Pb2ZnS2Se (space group Cmc21), -0.5% (001) biaxial strain; DFT-HSE06; calculated E_gap 1.58 eV
MnFe2 (space group Cmcm); MEAM (force field); incompressibility 150 GPa
Cs2AgCoCl6 (space group P-3m1); DFT (LDA) (remark: doubtful); electron band mass 1.56 m₀
Ni (space group Fm-3m); DFT (LDA); mean atomic volume 10.0 Å³ per atom [lab value: volume 10.94 Å³/atom (diffraction)]
Ti3S4Te2 (space group P3m1); r2SCAN+D3(BJ); mean atomic volume 21.7 Å³ per atom
LiSnNO (space group Pmmn); PBE0-1/3; calculated E_gap 3.76 eV
Zr3MoSe6 (space group R-3); TM; magnetic moment 0.16 μ_B/atom
YGeTaO6 (space group P312); DFT-PBEsol; mean atomic volume 12.1 Å³ per atom